Simulation summary

When AlScPt2Ga2 (P-3m1) (on the lattice of MgScPt2Ga2) is calculated with r²SCAN-L, the density of states within about 0.2 eV of the Fermi energy is 0.418 states/eV per atom.
When InNi4Ga3 (R-3m) is calculated with vdW-DF-cx, the density of states within about 0.2 eV of the Fermi energy is 0.449 states/eV per atom.
We ran vdW-DF2 on tetragonal Hf-Cd-Al compound Hf5Cd4Al (P4/mmm, #123) ((001) biaxial strain, ε = +1%) and found that its density of states within about 0.2 eV of the Fermi energy is 0.917 states/eV per atom.
When rhombohedral In5N4P (R3m, #160) (+2% strain applied along the [11-20] axis) is calculated with r²SCAN-L, the density of states within about 0.2 eV of the Fermi energy is 0.067 states/eV per atom.
When In4NAs3 (P3m1) is calculated with r²SCAN, the density of states within about 0.2 eV of the Fermi energy is 0.076 states/eV per atom.
When tetragonal Ta-Nb-W compound Ta4Nb3W (P4/mmm, #123) is calculated with GGA-PBEsol, the density of states within about 0.2 eV of the Fermi energy is 1.220 states/eV per atom.
When B2 AlIr (Pm-3m, #221) ((111) biaxial strain, ε = +1.5%) is calculated with GW (G0W0 from PBE) (remark: doubtful), the density of states within about 0.2 eV of the Fermi energy is 0.247 states/eV per atom and the mean magnitude of the group velocity on the Fermi surface is 4.121 10⁵ m/s.
When tetragonal W-Pt compound WPt5 (P4/mmm, #123) is calculated with TM (remark: doubtful: the average over energy may be far from the value at the Fermi level itself, and can even change the other way), the density of states within about 0.2 eV of the Fermi energy is 1.179 states/eV per atom.
We ran rSCAN on L12 Co3Ta and found that its density of states within about 0.2 eV of the Fermi energy is 0.734 states/eV per atom and its mean magnitude of the group velocity on the Fermi surface is 2.920 10⁵ m/s.
We ran MN15-L on Zr5W3 (P4/mmm) and found that its density of states within about 0.2 eV of the Fermi energy is 1.407 states/eV per atom.
When orthorhombic SnInAl2Cu2Sc2 (Cmmm, #65) ((100) biaxial strain, ε = +1.5%) is calculated with mBEEF, the density of states within about 0.2 eV of the Fermi energy is 0.429 states/eV per atom.
When orthorhombic GeSi4C (Imm2, #44) (ε = +2.4% along [010], all other strain components zero) is calculated with r²SCAN, the density of states within about 0.2 eV of the Fermi energy is 0.015 states/eV per atom, the E_strain is 7.625 meV/atom and the uniaxial stress (+ tensile, − compressive) is 5.887 GPa.
When CuAl2-type iron digermanide (-1.5% strain applied along the [001] axis) is calculated with GGA-PBEsol, the density of states within about 0.2 eV of the Fermi energy is 0.472 states/eV per atom, the degree of spin polarisation around E_F is -25.71 %, the maximum local spin moment is 1.168 μB, the E_strain is 2.822 meV/atom and the uniaxial stress (+ tensile, − compressive) is -4.382 GPa. When unstrained FeGe2 (tetragonal Al2Cu type, I4/mcm) is measured, the ordered moment is 1.2 μB (for Fe).
When Pd6Se (R-3m) (on the lattice of Pd6Te) is calculated with mBEEF, the density of states within about 0.2 eV of the Fermi energy is 0.754 states/eV per atom.
We ran r²SCAN on tetragonal chromium cobalt germanide CrCo2Ge (P4/mmm, #123) and found that its density of states within about 0.2 eV of the Fermi energy is 0.407 states/eV per atom, its mean magnitude of the group velocity on the Fermi surface is 3.032 10⁵ m/s, its degree of spin polarisation around E_F is 82.13 % and its maximum local spin moment is 2.309 μB.
When hexagonal vanadium molybdenum zirconium nitride V2MoZrN4 (P-6m2, #187) is calculated with HSE06, the density of states within about 0.2 eV of the Fermi energy is 0.412 states/eV per atom, the Hill shear modulus is 175.4 GPa, the isotropic Young's modulus in the Voigt–Reuss–Hill (VRH) scheme is 446.4 GPa, the elastic constant C11 is 502.4 GPa, the elastic constant C12 is 219.3 GPa and the elastic constant C13 is 216.5 GPa.
When tetragonal Fe-Co-Ni compound Fe2Co5Ni (I4/mmm, #139) (-1% strain applied along the [001] axis) is calculated with LDA, the density of states within about 0.2 eV of the Fermi energy is 1.337 states/eV per atom, the degree of spin polarisation around E_F is -15.89 %, the maximum local spin moment is 2.321 μB, the magnetocrystalline anisotropy energy (positive for an easy axis) is -0.023 meV/atom, the magnetocrystalline anisotropy constant K (K > 0 for an easy axis) is -0.365 MJ/m³ and the atomic orbital magnetic moment (most magnetic element) is 0.050 μB.
We ran WC on AlB2-type chromium diboride ((0001) biaxial strain, ε = +2%) and found that its density of states within about 0.2 eV of the Fermi energy is 0.860 states/eV per atom, its mean magnitude of the group velocity on the Fermi surface is 2.681 10⁵ m/s, its degree of spin polarisation around E_F is 60.71 % and its maximum local spin moment is 0.728 μB. In experiments on CrB2 (P6/mmm), the ordered moment is 0.5 μB (for Cr, in a cycloidal order, by neutron scattering, on a very thin sample).
When Sc5SiS4 (I4/m) is calculated with r²SCAN, the density of states within about 0.2 eV of the Fermi energy is 0.425 states/eV per atom.
When Cu2Sb-type manganese aluminum germanide (P4/nmm, #129) (-0.5% strain applied along the [100] axis) is calculated with LDA, the density of states within about 0.2 eV of the Fermi energy is 0.606 states/eV per atom, the degree of spin polarisation around E_F is -20.53 % and the maximum local spin moment is 2.122 μB. Experimentally, unstrained MnAlGe (Cu2Sb type, P4/nmm) has an ordered moment of 1.7 μB (for Mn, M(I) site).
We ran HSE06 on trigonal Sn3S4Te2 (P-3m1, #164) (at the lattice parameters of Ti3S4Te2) and found that its density of states within about 0.2 eV of the Fermi energy is 0.305 states/eV per atom.
When trigonal TaZrSe2Te2 (P-3m1, #164) is calculated with optB86b-vdW, the density of states within about 0.2 eV of the Fermi energy is 0.489 states/eV per atom.
We ran SOGGA on hexagonal Y-Co-Ni compound YCo3Ni2 (P6/mmm, #191) (120° magnetic order) and found that its density of states within about 0.2 eV of the Fermi energy is 1.765 states/eV per atom, its maximum local spin moment is 0.051 μB and its total energy relative to the calculation initialised with parallel magnetic moments is 90.98 meV per Co atom.
We ran BEEF-vdW on tetragonal Ta-Ir compound Ta4Ir (I4/m, #87) and found that its density of states within about 0.2 eV of the Fermi energy is 0.612 states/eV per atom.
When tetragonal Pd8SeS (P-4, #81) (+1.6% strain applied along the [100] axis) is calculated with LAK, the density of states within about 0.2 eV of the Fermi energy is 0.483 states/eV per atom.
When cubic U-Fe-In compound UFe2In (Fm-3m, #225) is calculated with LDA, the density of states within about 0.2 eV of the Fermi energy is 2.048 states/eV per atom, the mean magnitude of the group velocity on the Fermi surface is 1.066 10⁵ m/s and the maximum local spin moment is 0.001 μB.
We ran r²SCAN on tetragonal barium copper telluride BaCuTe2 (P4/nmm, #129) (biaxially strained by +1% in the (001) plane, cell otherwise fixed) and found that its density of states within about 0.2 eV of the Fermi energy is 0.243 states/eV per atom, its E_strain is 1.999 meV/atom and its mean in-plane normal stress in the tension-positive convention is 0.959 GPa.
When tetragonal Y5CSe4 (I4/m, #87) is calculated with r²SCAN+D3(BJ)-ATM, the density of states within about 0.2 eV of the Fermi energy is 0.429 states/eV per atom.
When hexagonal zirconium nickel germanide Zr6NiGe2 (P-62m, #189) is calculated with GGA-PBEsol, the density of states within about 0.2 eV of the Fermi energy is 1.067 states/eV per atom.
We ran GGA-PBEsol on Cr3Pt2Pd5 (P4/mmm) and found that its density of states within about 0.2 eV of the Fermi energy is 1.036 states/eV per atom, its degree of spin polarisation around E_F is 6.42 % and its maximum local spin moment is 0.540 μB.
When tetragonal Sc-Hf-In compound ScHfIn (P4/nmm, #129) is calculated with r²SCAN, the density of states within about 0.2 eV of the Fermi energy is 0.816 states/eV per atom.
We ran HSE03 on hexagonal Hf-Pd-Al compound Hf3Pd2Al3 (P-62m, #189) and found that its density of states within about 0.2 eV of the Fermi energy is 0.469 states/eV per atom.